{"formula": "PdNi3Si4", "sg": "P21/m", "case": "neutral O interstitial, 32-atom cell", "xc": "DFT (PBE)", "density of states within about 0.4 eV of the Fermi level [states/eV per atom]": 0.321}
{"formula": "Sr3Fe2O5Cl2", "sg": "I4/mmm", "xc": "DFT (PBEsol)", "remark": "not the ground state", "density of states within about 0.4 eV of the Fermi level [states/eV per atom]": 0.342, "spin polarisation near the Fermi level [%]": -22.90, "largest spin moment on one atom [μB]": 2.807, "lab value": "ordered moment 4.4 μB (for Fe, at a low temperature, by neutron diffraction, on a powder)"}
{"formula": "A15 Ti3Au", "case": "Cu at the Au position (Cu_Au), substituted fraction x = 1/8", "xc": "DFT-LDA", "density of states within about 0.4 eV of the Fermi level [states/eV per atom]": 1.174}
{"formula": "MoSiC2", "sg": "P63mc", "xc": "PW91", "density of states within about 0.4 eV of the Fermi level [states/eV per atom]": 0.463}
{"formula": "ordered Pt2Ge0.5Si0.5", "sg": "C2/m", "xc": "r2SCAN meta-GGA", "density of states within about 0.4 eV of the Fermi level [states/eV per atom]": 0.259}
{"formula": "ZnGePAs", "sg": "R3m", "case": "neutral Zn vacancy, 28-atom cell", "xc": "revPBE+D3(BJ)", "density of states within about 0.4 eV of the Fermi level [states/eV per atom]": 0.197}
{"formula": "HfCoNiSi2", "sg": "I-4m2", "case": "Ga substituting for Si, 1 in 10", "xc": "r²SCAN+rVV10", "density of states within about 0.4 eV of the Fermi level [states/eV per atom]": 0.426, "spin polarisation near the Fermi level [%]": 7.57, "largest spin moment on one atom [μB]": 0.910}
{"formula": "ordered Hf0.5Zr0.5C", "sg": "R-3m", "case": "B at the C position (B_C), substituted fraction x = 1/32", "xc": "DFT (PBEsol)", "remark": "doubtful: the k-mesh, or the interpolation on it, may be too coarse", "density of states within about 0.4 eV of the Fermi level [states/eV per atom]": 0.126}
{"formula": "HfZrCN", "sg": "R3m", "xc": "DFT (PBEsol)", "density of states within about 0.4 eV of the Fermi level [states/eV per atom]": 0.237}
{"formula": "Nb2CN", "sg": "P4/mmm", "xc": "r2SCAN meta-GGA", "remark": "doubtful", "density of states within about 0.4 eV of the Fermi level [states/eV per atom]": 0.439}
{"formula": "Hf2Nb2CN3", "sg": "Pm", "case": "Bi at the Nb position (Bi_Nb) (next to 2 C and 4 N), substituted fraction x = 1/8", "xc": "AM05", "density of states within about 0.4 eV of the Fermi level [states/eV per atom]": 0.260}
{"formula": "ThAgPO", "sg": "P4/nmm", "case": "neutral F interstitial (F_i), cell size N_atoms = 32", "xc": "r2SCAN meta-GGA", "density of states within about 0.4 eV of the Fermi level [states/eV per atom]": 0.210}
{"formula": "TiIrSi2", "sg": "P21/m", "case": "neutral Ir-site vacancy (V_Ir), cell size N_atoms = 32", "xc": "WC", "density of states within about 0.4 eV of the Fermi level [states/eV per atom]": 0.515}
{"formula": "Ti2CN", "sg": "R-3m", "xc": "DFT-LDA", "density of states within about 0.4 eV of the Fermi level [states/eV per atom]": 0.321}
{"formula": "breithauptite (NiSb)", "case": "(11-20)-oriented surface, 3.9 Å thick layer", "xc": "DFT (PBE)", "density of states within about 0.4 eV of the Fermi level [states/eV per atom]": 0.568}
{"formula": "Ag2CuAl2", "sg": "Immm", "case": "neutral Cu-site vacancy (V_Cu), cell size N_atoms = 35", "xc": "DFT-LDA", "density of states within about 0.4 eV of the Fermi level [states/eV per atom]": 0.314}
{"formula": "Mg3Zr3Tl2", "sg": "Amm2", "case": "Nb at the Zr position (Nb_Zr) (site 1 of 2), 16.7% Nb doping", "xc": "DFT (PBE)", "density of states within about 0.4 eV of the Fermi level [states/eV per atom]": 0.664}
{"formula": "In6PSb5", "sg": "P-3m1", "xc": "DFT (PBEsol)", "density of states within about 0.4 eV of the Fermi level [states/eV per atom]": 0.548}
{"formula": "delta′-NbN", "sg": "P63/mmc", "xc": "DFT (PBEsol)", "density of states within about 0.4 eV of the Fermi level [states/eV per atom]": 0.210}
{"formula": "HfAgGa2", "sg": "P4/mmm", "xc": "DFT (PBE)", "density of states within about 0.4 eV of the Fermi level [states/eV per atom]": 0.356}
{"formula": "ZrWAl6", "sg": "C2/m", "case": "neutral Zr-on-Al antisite (next to 8 Al, 2 W and 2 Zr), under +1% of biaxial strain in the (001) plane ({101} on the underlying tetragonal axes), 24-atom cell", "xc": "DFT (PBEsol)", "density of states within about 0.4 eV of the Fermi level [states/eV per atom]": 0.287}
{"formula": "CdGeS2", "sg": "Pm", "xc": "DFT (PBE)", "remark": "doubtful", "density of states within about 0.4 eV of the Fermi level [states/eV per atom]": 0.092}
{"formula": "Cr", "sg": "Im-3m", "case": "Ti on a lattice site (Ti_Cr), 3.12% Ti doping", "xc": "r2SCAN meta-GGA", "density of states within about 0.4 eV of the Fermi level [states/eV per atom]": 0.618}
{"formula": "Co3NiGeSi3", "sg": "R3", "xc": "optB86b-vdW", "density of states within about 0.4 eV of the Fermi level [states/eV per atom]": 0.352}